Computed values

Calculations on trigonal CrMo2Ta3N6 in P3m1, #156 with PBE (remark: doubtful: it includes the strain energy of another functional's geometry) yield a ΔE_f of -0.7 eV atom⁻¹. With MS2, we obtain for In2Ge2O7 in Fd-3m (remark: doubtful: it includes the strain energy of another functional's geometry) a ΔE_f of -1.7 eV atom⁻¹. Calculations on orthorhombic NbRuO4 in Cmmm, #65 with SCAN (remark: doubtful: it includes the strain energy of another functional's geometry) yield a ΔE_f of -2.1 eV atom⁻¹. With PBEsol, we obtain for Tl3BiF6 in Fm-3m (remark: doubtful: it includes the strain energy of another functional's geometry) a ΔE_f of -1.9 eV atom⁻¹. Calculations on monoclinic CoCdPt2O4 in P2/m, #10 with r2SCAN (remark: doubtful: it includes the strain energy of another functional's geometry) yield a ΔE_f of -0.8 eV atom⁻¹. With PBE, we obtain for trigonal CrMoC2 in P-3m1, #164 a ΔE_f of 0.0 eV atom⁻¹. Calculations on Janus SnSSe with r2SCAN+D3(BJ) yield a ΔE_f of -0.5 eV atom⁻¹. With PBE, we obtain for orthorhombic TaTiN2O in Fmmm, #69 a ΔE_f of -1.2 eV atom⁻¹. With PET-MAD-S 1.6 (machine-learned potential), we obtain for AuGaTe2 in I4/mcm a ΔE_f of 0.1 eV atom⁻¹. With PBEsol, we obtain for monoclinic WTa6C7 in C2/m, #12 a ΔE_f of -0.6 eV atom⁻¹. Calculations on rhombohedral TiIn2SrO6 in R32, #155 with LAK (remark: doubtful: it includes the strain energy of another functional's geometry) yield a ΔE_f of -2.4 eV atom⁻¹. With PBEsol, we obtain for monoclinic Sn2GeSi in Pm, #6 a ΔE_f of 0.1 eV atom⁻¹. Calculations on SrLaFe2O6 in R32 with PBEsol yield a ΔE_f of -2.3 eV atom⁻¹. Calculations on tetragonal ZrHfN2 in P4/mmm, #123 with PET-OMat-S (machine-learned potential) yield a ΔE_f of -1.8 eV atom⁻¹. With PBE, we obtain for tetragonal Ru5Mn9La2 in I-42m, #121 a ΔE_f of 0.2 eV atom⁻¹. With r2SCAN+D3(BJ), we obtain for KBH8O7 in P-1 (remark: doubtful: it includes the strain energy of another functional's geometry) a ΔE_f of -1.3 eV atom⁻¹. With r2SCAN, we obtain for SnSi2 in Imm2 a ΔE_f of 0.1 eV atom⁻¹. Calculations on monoclinic GeHf2N4 in P21/m, #11 with PBEsol yield a ΔE_f of -1.2 eV atom⁻¹. Calculations on HfTiO4 in I41/a with r2SCAN yield a ΔE_f of -3.5 eV atom⁻¹. Measurements on HfTiO4 (orthorhombic alpha-PbO2 type, disordered, Pbcn) find a formation enthalpy of -2034 kJ/mol (powder, 298 K, oxide-melt solution calorimetry with tabulated oxide enthalpies). With PBEsol, we obtain for rhombohedral NbInO2 in R-3m, #166 a ΔE_f of -1.7 eV atom⁻¹. Calculations on WC-type NbN in P-6m2 with PW91 yield a ΔE_f of -1.2 eV atom⁻¹. As measured, NbN (phase not stated) has a formation enthalpy of -59 kcal/mol (298 K). Calculations on orthorhombic In4AuNi6Pd in Pmm2, #25 with r2SCAN yield a ΔE_f of -0.1 eV atom⁻¹. With r2SCAN+rVV10, we obtain for hexagonal GaHg2 in P-62m, #189 (remark: doubtful: it includes the strain energy of another functional's geometry) a ΔE_f of 0.1 eV atom⁻¹. Calculations on orthorhombic TaTi2HfO8 in Pmmm, #47 with revTPSS (remark: doubtful: it includes the strain energy of another functional's geometry) yield a ΔE_f of -3.0 eV atom⁻¹. With LDA, we obtain for orthorhombic Ga4YN5 in Immm, #71 (remark: doubtful: it includes the strain energy of another functional's geometry) a ΔE_f of -0.6 eV atom⁻¹. Calculations on tetragonal VHfN2 in P4/mmm, #123 with PBEsol yield a ΔE_f of -1.5 eV atom⁻¹. With LDA, we obtain for monoclinic WHfO4 in P21, #4 a ΔE_f of -3.0 eV atom⁻¹. Calculations on monoclinic Re3Nb in P2/m, #10 with PBEsol yield a ΔE_f of 0.0 eV atom⁻¹. Calculations on Cd2PCl in P3m1 with LDA yield a ΔE_f of -0.4 eV atom⁻¹. Calculations on hexagonal Ca2H3PO6 in P-62m, #189 with r2SCAN yield a ΔE_f of -2.1 eV atom⁻¹. With PBEsol, we obtain for tetragonal HfZrPbBaO6 in I-4, #82 a ΔE_f of -3.0 eV atom⁻¹. With PBEsol, we obtain for rhombohedral Ni4GeSi3 in R3, #146 a ΔE_f of -0.4 eV atom⁻¹.